At the AM05 level, MgAg2SiS4 [I-42m] shows a calculated largest eigenvalue gap in the neighborhood of the Fermi level of 1.530 eV and a calculated gap between the highest occupied and lowest unoccupied levels of 1.530 eV. According to PBEsol, Re_In in chalcopyrite AgInS2 (1 in every 8 substituted) has a calculated largest eigenvalue gap in the neighborhood of the Fermi level of 0.647 eV and a calculated gap between the highest occupied and lowest unoccupied levels of 0.000 eV. Measurements on undoped AgInS2 (chalcopyrite, I-42d) find a band gap of 1.91 eV (300 K, direct, photoconductivity). At the HSE06 level, a neutral Sn vacancy (3-fold site) in Sn2OF2 [C2/m] (30-atom cell) shows a calculated largest eigenvalue gap in the neighborhood of the Fermi level of 2.024 eV and a calculated gap between the highest occupied and lowest unoccupied levels of 2.024 eV. According to r²SCAN+D3(BJ), Cu2Nb8O21 [C2/m] has a calculated largest eigenvalue gap in the neighborhood of the Fermi level of 1.050 eV and a calculated gap between the highest occupied and lowest unoccupied levels of 1.050 eV. Measurements on it find a band gap of 1.65 eV (powder, UV-vis diffuse reflectance). According to DD-r²SCANH, Sb substituting for Se in Cs2AgNbSe4 [C2/c] (1 in 16) has a calculated largest eigenvalue gap in the neighborhood of the Fermi level of 1.889 eV, a calculated gap between the highest occupied and lowest unoccupied levels of 1.889 eV, a net spin magnetization integrated over the cell of 1 μB and a maximum local spin moment of 0.486 μB. At the HSE06 level, Fe_Mn in monoclinic Mn2GeBr6 [C2/m] (1 in every 8 substituted) shows a calculated largest eigenvalue gap in the neighborhood of the Fermi level of 3.463 eV, a calculated gap between the highest occupied and lowest unoccupied levels of 3.463 eV, a net spin magnetization integrated over the cell of 39 μB and a maximum local spin moment of 4.562 μB. According to HSE06+D3(BJ), I_S in monoclinic Se2S [C2] (1 in every 18 substituted) has a calculated largest eigenvalue gap in the neighborhood of the Fermi level of 1.241 eV and a calculated gap between the highest occupied and lowest unoccupied levels of 0.000 eV. At the HSE06 level, As_O (4-fold site) in orthorhombic Ca2SnO4 [Pbam] (1 in every 16 substituted) shows a calculated largest eigenvalue gap in the neighborhood of the Fermi level of 1.197 eV, a calculated gap between the highest occupied and lowest unoccupied levels of 1.197 eV, a net spin magnetization integrated over the cell of 1 μB and a maximum local spin moment of 0.492 μB. Experiment gives undoped Ca2SnO4 (Pbam) a band gap of 5.05 eV. At the r²SCAN0 level, Sb substituting for Te (7-fold site) in KNaPtTe2 [Cmc21] (1 in 12) (remark: doubtful) shows a calculated largest eigenvalue gap in the neighborhood of the Fermi level of 1.654 eV. At the LDA level, monoclinic Al5P2As2Sb [Cm] shows a calculated largest eigenvalue gap in the neighborhood of the Fermi level of 0.855 eV and a calculated gap between the highest occupied and lowest unoccupied levels of 0.855 eV. According to r²SCAN0, neutral Va_V (site 4 of 5) in triclinic V5O12 [P1] (supercell of 34 atoms) (remark: doubtful: the cell, or its vacuum, may be too small for this result) has a calculated largest eigenvalue gap in the neighborhood of the Fermi level of 3.987 eV, a calculated gap between the highest occupied and lowest unoccupied levels of 3.987 eV, a net spin magnetization integrated over the cell of 3 μB and a maximum local spin moment of 1.913 μB. At the GW (G0W0 from HSE06) level, hexagonal Sr3NBi [P63/mmc] shows a calculated largest eigenvalue gap in the neighborhood of the Fermi level of 0.589 eV and a calculated gap between the highest occupied and lowest unoccupied levels of 0.589 eV. Experimentally, Sr3NBi (Pm-3m) has a band gap of 0.89 eV (powder, diffuse reflectance). According to HSE06, a neutral Fr vacancy in FrK2NbO4 [I-42m] (32-atom cell) has a calculated largest eigenvalue gap in the neighborhood of the Fermi level of 4.952 eV, a calculated gap between the highest occupied and lowest unoccupied levels of 0.000 eV, a net spin magnetization integrated over the cell of 1 μB and a maximum local spin moment of 0.115 μB. At the GW (G0W0 from r²SCAN) level, neutral v_Bi (site 2 of 2) in rhombohedral ZnBi2MnO6 [R3] (supercell of 30 atoms) shows a calculated largest eigenvalue gap in the neighborhood of the Fermi level of 0.796 eV and a calculated gap between the highest occupied and lowest unoccupied levels of 0.796 eV. According to PBEsol, neutral v_Ca in triclinic CaCrP2O7 [P-1] (supercell of 44 atoms) (remark: not the ground state; doubtful) has a calculated largest eigenvalue gap in the neighborhood of the Fermi level of 0.618 eV. According to r²SCAN+D3(BJ), S substituting for Br in YHBrI [P63mc] (1 in 8) (remark: doubtful: the moment doesn't fit the electron count, so bands are partly filled on this k-mesh) has a calculated largest eigenvalue gap in the neighborhood of the Fermi level of 3.343 eV and a calculated gap between the highest occupied and lowest unoccupied levels of 0.000 eV. According to HSEsol, monoclinic TiSi4C5 [Cm] has a calculated largest eigenvalue gap in the neighborhood of the Fermi level of 2.175 eV and a calculated gap between the highest occupied and lowest unoccupied levels of 2.175 eV. According to B3LYP, neutral v_Ba in tetragonal BaCe2ZnS5 [I4/mcm] (supercell of 36 atoms) (remark: doubtful) has a calculated largest eigenvalue gap in the neighborhood of the Fermi level of 1.065 eV. At the AM05 level, a neutral S vacancy (site 4 of 5) in MgZn5S5Se [R3m] (36-atom cell) shows a calculated largest eigenvalue gap in the neighborhood of the Fermi level of 1.516 eV and a calculated gap between the highest occupied and lowest unoccupied levels of 1.516 eV. At the HSE06 level, neutral Br_Pb in monoclinic BaPbHgO2Br2 [Cm] (supercell of 28 atoms) shows a calculated largest eigenvalue gap in the neighborhood of the Fermi level of 1.738 eV, a calculated gap between the highest occupied and lowest unoccupied levels of 1.738 eV, a net spin magnetization integrated over the cell of 1 μB and a maximum local spin moment of 0.536 μB. According to HSE06, Ga_W in monoclinic SrWO4 [C2/c] (1 in every 4 substituted) has a calculated largest eigenvalue gap in the neighborhood of the Fermi level of 3.263 eV, a calculated gap between the highest occupied and lowest unoccupied levels of 0.438 eV, a net spin magnetization integrated over the cell of 3 μB and a maximum local spin moment of 0.681 μB. At the HSE06 level, S_Se in tetragonal Ba2Ag2SeTeF2 [P4mm] (1 in every 4 substituted) shows a calculated largest eigenvalue gap in the neighborhood of the Fermi level of 2.238 eV and a calculated gap between the highest occupied and lowest unoccupied levels of 2.238 eV. According to HSE06, cubic LiZrNiIn [F-43m] has a calculated largest eigenvalue gap in the neighborhood of the Fermi level of 0.828 eV and a calculated gap between the highest occupied and lowest unoccupied levels of 0.828 eV. At the CAM-B3LYP level, neutral Zr_Ca in cubic Ca6ZrSe8 [Fm-3m] (supercell of 30 atoms) (remark: doubtful: the moment doesn't fit the electron count, so bands are partly filled on this k-mesh) shows a calculated largest eigenvalue gap in the neighborhood of the Fermi level of 1.643 eV, a calculated gap between the highest occupied and lowest unoccupied levels of 0.000 eV, a net spin magnetization integrated over the cell of 1 μB and a maximum local spin moment of 0.748 μB.